Calculated properties

## hexagonal ZrSe2 (zirconium(IV) selenide) [P6_3mc, hexagonal]
rVV10 results
elastic stiffness c33: 41.10 GPa
elastic stiffness c44: 6.50 GPa
Poisson's ratio (Voigt–Reuss–Hill average): 0.275

## tetragonal Ni2CrCd5O8 [P4/mmm, tetragonal]
HSEsol results
calculated electronic band gap: 0.00 eV

## orthorhombic SeOH2 [Pca2_1, orthorhombic], at 4.5 gigapascals
HSE06+D3 results
calculated electronic band gap: 3.12 eV

## hexagonal ZrHfSiP [P-6m2, hexagonal]
PET-MAD-S 1.6 (machine-learned potential) results
remark: without LO-TO splitting
highest optical phonon frequency at Γ: 373 cm⁻¹

## tetragonal Bi2Mn3Sr2O2 [I4/mmm, tetragonal], ↑↓↑↓ spin stacking of (100) planes
SOGGA11 results
electronic density of states near the Fermi level (within about 0.4 eV): 0.481 states/eV per atom
largest atomic spin magnetic moment: 4.027 Bohr magnetons

## orthorhombic Ni3B2 [Imma, orthorhombic]
PET-OMat-S (machine-learned potential) results
E_form: 0.00 eV per atom

## Au2CdGeS3Se [Cm]
PET-OMat-S (machine-learned potential) results
remark: without LO-TO splitting
highest optical phonon frequency at Γ: 361 cm⁻¹

## Sn2Ge [Fm-3m]
rMS-RPBEl results
electronic density of states near the Fermi level (within about 0.2 eV): 0.404 states/eV per atom
⟨vF⟩: 9.627 10⁵ m/s

## InAlO3 [R3c]
optB88-vdW results
me*: 0.30 mₑ

## tetragonal Cu2Co2MoZr3 [P4mm, tetragonal], lattice parameters set to Ti3MoCo2Cu2 values
GGA-PBEsol results
electronic density of states near the Fermi level (within about 0.2 eV): 0.609 states/eV per atom
isotropic shear modulus μ (Hill approximation): 72.22 GPa
modulus of elasticity (Hill average): 199.6 GPa
elastic stiffness c11: 405.6 GPa
elastic stiffness c12: 192.6 GPa
elastic stiffness c13: 249.9 GPa

## tetragonal CuAgCo2 [P4mm, tetragonal]
GGA-PBEsol results
magnetic moment per atom: 0.77 Bohr magnetons per atom

## tetragonal SnTe3 [P4/mmm, tetragonal]
RPA@r²SCAN results
E_form: -0.05 eV per atom

## monoclinic Pt5Cr [Pm, monoclinic], +1.2% [010] uniaxial strain
GGA-PBEsol results
a: 2.728 Å
cell parameter along the b axis: 4.609 Å
c-axis length: 7.175 Å
density ρ: 19.26 g/cm³
average nearest-neighbor distance: 2.667 Å
minimum first-shell coordination distance d_min of Pt: 2.622 Å

## orthorhombic Hg2Sn5Se3Te4 [Imm2, orthorhombic]
HSE results
calculated electronic band gap: 0.00 eV

## trigonal FeBaSbO6 [P312, trigonal]
SevenNet-0 (machine-learned potential) results
isotropic shear modulus μ (Hill approximation): 21.14 GPa
modulus of elasticity (Hill average): 57.36 GPa
elastic stiffness c11: 122.9 GPa
elastic stiffness c12: 77.15 GPa
elastic stiffness c13: 46.13 GPa
elastic stiffness c33: 66.84 GPa

## Y3TaO7 [Cmcm], -1% biaxial strain in the (010) plane
GGA-PBEsol results
directional harmonic mean hole mass ⟨1/mh*⟩⁻¹: 1.747 mₑ
strain energy per atom: 2.926 meV per atom
average in-plane normal stress (+ tensile, − compressive): -3.380 GPa

## triclinic WOBr2I2 [P-1, triclinic], P-1-ordered, unlike-pair fraction 71%
DFT-LDA results
remark: doubtful: it includes the strain energy of another functional's geometry
E_form: -1.24 eV per atom

## Hf2ZrNi4As4 [I-42m]
GGA-PBEsol results
remark: doubtful
me*: 0.57 mₑ

## orthorhombic AlHg2RbTe4 [I222, orthorhombic]
GW (G0W0 from PBEsol) results
calculated direct gap Eg,dir: 2.105 eV

## tetragonal FeUAs2 [P4/nmm, tetragonal]
GGA-PBEsol results
magnetic moment per atom: 0.09 Bohr magnetons per atom

## orthorhombic Sn2IrMg [Cmcm, orthorhombic]
PET-OMat-S (machine-learned potential) results
volume per atom: 20.9 Å^3/atom

## trigonal ordered Sr0.5Ca0.5O [P-3m1, trigonal], P-3m1-ordered, unlike-pair fraction 38%
SCAN results
calculated electronic band gap: 3.52 eV

## SO2 [Aea2], at 0.5 GPa
HSE06+D3 results
a: 5.997 Å
cell parameter along the b axis: 5.855 Å
c-axis length: 6.110 Å
density ρ: 1.983 g/cm³
average nearest-neighbor distance: 1.423 Å
minimum first-shell coordination distance d_min of S: 1.423 Å
expt.: SO2 (Aea2): a = 6.07, b = 5.94, c = 6.14 Å (143 K, diffraction, on the paper's own axes); SO2 (phase not stated) at ambient pressure: density 1.9 g/cm³

## ScNbO4 [Cmmm], +0.8% uniaxial strain along [100]
r²SCAN results
me*: 0.86 mₑ